Compound; Space group; System; Method; Theoretical band-gap energy [eV]; experiment
P₂W; Cmc2₁, No. 36; (100) biaxial strain, ε = -1%; GGA-PBE; 0.00; unstrained P2W (Cmc21): band gap = 0 eV (a metal, no gap)
AlHfN₂YZr₃; P3m1, No. 156; -; optB88-vdW; 0.00; -
LuO₃Sc; P3m1, No. 156; -; B3LYP; 5.61; -
Zn3In2S6; P3m1; +2.25% uniaxial strain along [1-100], other dimensions held; r2SCAN+D3(BJ); 0.27; unstrained Zn3In2S6 (P3m1): band gap = 2.8 eV (optical absorption)